## monoclinic ordered Ta0.5Nb0.5OS (space group Cm), nanosheet, 1L
PBE+D3(BJ) results
average nearest-neighbor distance ⟨dNN⟩: 2.187 Å
z_max − z_min of the atomic positions: 3.410 Å
unit-cell parameter a: 3.170 Å
unit-cell edge length b: 5.299 Å

## WZ InAs (10-10) surface, 3.8 Å thick
RPBE results
ionization energy: 4.87 eV
observed: InAs (F-43m): ionisation energy 5.31 eV (photothreshold)

## orthorhombic CoNiSi2 (010) surface (space group Pmc21), 5.7 Å thick
PBEsol results
average nearest-neighbor distance ⟨dNN⟩: 2.208 Å
slab thickness between the outermost nuclei: 4.754 Å
minimum distance between any two atoms: 2.177 Å

## rhombohedral InVC2 (11-20) surface (space group R3m), 10.2 Å thick
PET-OMat-S (machine-learned potential) results
surface energy σ: 1.35 J m⁻²

## orthorhombic K2ReI3Cl3 (space group Fmm2)
r2SCAN results
maximum spin magnetic moment on a single atom: 2.521 Bohr magnetons

## MoReS3Se (space group Pm), sheet, 1 layer
r²SCAN+D3(BJ) results
formation energy per atom: -0.59 eV per atom

## tetragonal RhAl3 (110) surface (space group P4/mmm), 6.1 Å thick
LDA results
DOS near EF (about ±0.2 eV): 0.650 states/eV per atom

## orthorhombic ordered W0.5Mo0.5S2 (space group Pmma), nanosheet, 3 layers thick
optB88-vdW results
energy of cleavage: 0.45 J m⁻²

## rhombohedral InGaS3 (space group R3c)
PET-OMat-S (machine-learned potential) results
bulk modulus B: 67 GPa

## GeSi15 (space group Cm), Al substituting for Si (site 3 of 15), 1 in 45
PBE results
remark: doubtful: it includes the strain energy of another functional's geometry
ΔE_sub: 0.53 eV

## monoclinic ordered AlP0.5As0.25Sb0.25 (010) surface (space group Cm), 4.1 Å thick
PBE+D4 results
theoretical lowest direct bandgap: 2.075 eV

## hexagonal ZrMoS4 (space group P-6m2), neutral missing S atom (v_S) (next to 3 Zr), 24 atoms per supercell
PBE+D3(BJ) results
remark: doubtful: the average over energy may be far from the value at the Fermi level itself, and can even change the other way
DOS near EF (about ±0.4 eV): 0.294 states/eV per atom

## HAlO2, neutral O vacancy (3-fold site) in a sheet, 32-atom cell
WC results
remark: doubtful
ionization energy: 6.17 eV

## VSn3O8 (space group Immm)
r2SCAN results
formation energy per atom: -2.06 eV per atom

## SiC (space group P3m1)
PBE results
mean atomic volume: 10.9 Å3/atom
observed: SiC (24-layer polytype, R3m): volume 10.37 Å³/atom (diffraction)

## MgO, (110) film, about 12 Å thick, with Co for the outermost Mg
PBEsol results
WF: 4.81 eV

## zinc-blende InSb (space group F-43m), (110) surface, 4.7 Å film
PBE results
average nearest-neighbor distance ⟨dNN⟩: 2.829 Å
slab thickness between the outermost nuclei: 2.993 Å
minimum distance between any two atoms: 2.829 Å

## monoclinic LiSbSe2 (space group Cm)
SevenNet-0 (machine-learned potential) results
remark: doubtful
formation energy per atom: -0.62 eV per atom

## layered LiTiO2
r2SCAN results
mean atomic volume: 9.0 Å3/atom

## W2As2IBr (space group Pm)
LDA results
remark: doubtful: it includes the strain energy of another functional's geometry
excess enthalpy over a mechanical mixture of Pm WAsI and Pm WAsBr: 12.95 meV atom⁻¹

## MnCl3 (space group P3212), sheet, 1 layer
LDA results
remark: not the ground state
maximum spin magnetic moment on a single atom: 3.938 Bohr magnetons

## tetragonal AgO4I (space group I-42m)
PBEsol results
theoretical lowest direct bandgap: 1.070 eV

## In2GaAlN4 (space group I-4), Cd substituting for Ga, 1 in 4
PBE results
unit-cell parameter a: 4.791 Å
lattice constant c: 9.549 Å
average of the 4 shortest interatomic distances from the doping site: 2.218 Å
ΔV_atom/V_atom: 2.284 %

## LiOH (space group P4/nmm), sheet, 2 layers
SevenNet-l3i5+D3(BJ) (machine-learned potential) results
energy of cleavage: 0.46 J m⁻²

## C54 TiSi2
PBE results
DOS near EF (about ±0.2 eV): 0.361 states/eV per atom

## hexagonal TiS (space group P-6m2)
PBE results
remark: doubtful: it includes the strain energy of another functional's geometry
formation energy per atom: -1.47 eV per atom
observed: TiS (P63/mmc): formation enthalpy -65 kcal/mol (298 K)

## hexagonal MoN (space group P63/mmc), neutral missing N atom (v_N), 32 atoms per supercell
RPBE results
DOS near EF (about ±0.4 eV): 0.410 states/eV per atom

## trigonal Al2NP (space group P3m1)
PET-OMat-S (machine-learned potential) results
formation energy per atom: -0.71 eV per atom

## α-Ta2C (10-10) surface (space group P-3m1), 16.1 Å thick
r2SCAN results
WF: 3.71 eV

## monoclinic InAlO3 (space group Cm)
SevenNet-0+D3(BJ) (machine-learned potential) results
formation energy per atom: -2.25 eV per atom

## rhombohedral BiSb3SeTe5 (space group R3m), P atom occupying a Se lattice site (P_Se), substitution level 1/4
PET-OMat-S+D3(BJ) (machine-learned potential) results
ΔE_sub: 0.92 eV

## orthorhombic NbV2As (space group Ama2)
PBEsol results
mean atomic volume: 14.1 Å3/atom